Task: estimate the HSE06 hybrid DFT result for the point defect V$_{Si}^{0}$ (site 2 of 6) in SnSi$_{6}$ (C2/m) (in the silicon-rich limit, using a cell of 42 atoms) (remark: doubtful: it includes the strain energy of another functional's geometry).
Answer: defect formation energy 4.10 eV

Task: estimate the HSE06 hybrid DFT result for the (001) surface of Pb4CdS5 (I4/m) (8.8 Å film).
Answer: γ$_{surf}$ 0.21 J/m²

Task: estimate the M06-2X result for Se$_{2}$O (C2).
Answer: calculated bandgap 4.45 eV

Task: estimate the HISS result for the (11$\bar{2}$0) facet of YNi$_{4}$Ga$_{2}$Al (R$\bar{3}$m) (4.0 Å thin film).
Answer: calculated bandgap 0.00 eV

Q: What does HSE06 hybrid DFT give for YNi$_{2}$Ge (P6$_{3}$/mmc) (remark: doubtful: it includes the strain energy of another functional's geometry)?
A: The formation energy per atom is -0.66 eV per atom.

Q: What does mBJ give for the point defect H$_{i}^{0}$ in post-perovskite sodium trifluorozincate (simulation box of 30 atoms) (remark: doubtful)?
A: The net spin magnetic moment per cell is 1 μB.

Q: What does r2SCAN+rVV10 give for the (0001) facet of NbNi$_{3}$ (R$\bar{3}$m) (6.4 Å thin film)?
A: The E$_{vac}$ − E$_{F}$ is 4.96 eV.

Q: What does WC give for a neutral Co-on-Sb antisite in CoSb2O6 (P-31m) (27-atom cell) (remark: not the ground state)?
A: The net spin magnetic moment per cell is 11 μB and the largest atomic spin magnetic moment is 2.698 μB.

Task: estimate the PET-OMat-S (machine-learned potential) result for the point defect Pt$_{Y}^{0}$ (6-fold site) in Y$_{2}$Pt$_{5}$Cu$_{5}$ (Pmmm) (vs. pure elements, 24 atoms/cell) (remark: doubtful).
Answer: defect formation energy 3.44 eV

Q: What does N12 give for the (11$\bar{2}$0) facet of ordered Cd$_{0.8}$Hg$_{0.2}$S$_{0.8}$Se$_{0.2}$ (R3m) (8.3 Å thin film)?
A: The EA is 4.13 eV.

Task: estimate the HSE03 result for the (11-20) surface of PdNiIn2Bi (P3m1) (4.5 Å film) (remark: doubtful: it includes the strain energy of another functional's geometry).
Answer: γ$_{surf}$ 0.63 J/m²

Q: What does HSE06 hybrid DFT give for the point defect V$_{Ni}^{0}$ (site 1 of 3) in Ni$_{5}$O$_{8}$ (C2/m) (simulation box of 26 atoms) (remark: not the ground state)?
A: The calculated maximum bandgap in the neighbourhood of the Fermi energy is 0.966 eV, the calculated energy separation between the highest filled and lowest empty states is 0.966 eV, the net spin magnetic moment per cell is 8 μB and the largest atomic spin magnetic moment is 1.588 μB.

Task: estimate the PET-OMAD-S (machine-learned potential) result for AuSn$_{4}$Sb$_{2}$ (C2/m).
Answer: minimum optical phonon frequency ω$_{min}$ at the Γ point (imaginary modes negative) 27.43 cm⁻¹

Q: What does SCAN+rVV10 give for rhombohedral lanthanum gallium oxide (R$\bar{3}$c)?
A: The calculated bandgap is 4.37 eV.
As measured, LaGaO3 (Pnma) has a band gap of 4.4 eV.

Task: estimate the PET-OMat-S+D3(BJ) (machine-learned potential) result for SrYCuSeTe2 (Cmcm).
Answer: formation energy per atom -1.34 eV per atom

Q: What does WC give for the (10$\bar{1}$0) facet of WNi$_{2}$ (P6/mmm) (14.0 Å thin film) (remark: doubtful: it includes the strain energy of another functional's geometry)?
A: The γ$_{surf}$ is 3.00 J/m².

Task: estimate the N12 result for S substituting for O (site 4 of 8) in Ca3LaTi4O12 (Pm) (1 in 24).
Answer: N(E) within ~0.4 eV of E$_{F}$ 0.261 states/eV per atom

Q: What does rev-vdW-DF2 give for BiSbS$_{3}$ (C2/m) (remark: doubtful)?
A: The direction-averaged hole mass m$_{h}$ (harmonic mean) is 1.905 mₑ.

Q: What does r2SCAN meta-GGA give for the (010) surface of Mg3SeTe2 (Cc) (6.7 Å film)?
A: The VBM depth below vacuum is 5.83 eV.

Task: estimate the HISS result for the (100) facet of Pt$_{2}$ZnGa$_{2}$ (P4/mbm) (3.5 Å thin film).
Answer: calculated bandgap 0.00 eV

Task: estimate the optB86b-vdW result for a neutral Zr vacancy in Zr3Ti3GeSi2 (P31m) (27-atom cell, from the pure elements) (remark: doubtful: it includes the strain energy of another functional's geometry).
Answer: defect formation energy 4.53 eV

Task: estimate the r2SCAN+SOC result for the (001) surface of Ca3RhCu (Pmmn) (6.5 Å film).
Answer: γ$_{surf}$ 0.58 J/m²

Q: What does r2SCAN meta-GGA give for SrPd$_{2}$In (P6$_{3}$/mmc)?
A: The calculated bandgap is 0.00 eV.

Q: What does r2SCAN0 give for the point defect Na$_{Al}$ in aluminium antimonide (AlSb) (1/16 substitution)?
A: The calculated maximum bandgap in the neighbourhood of the Fermi energy is 1.758 eV and the calculated energy separation between the highest filled and lowest empty states is 0.000 eV.
Experimentally, undoped AlSb (zincblende, F-43m) has a band gap of 1.65 eV.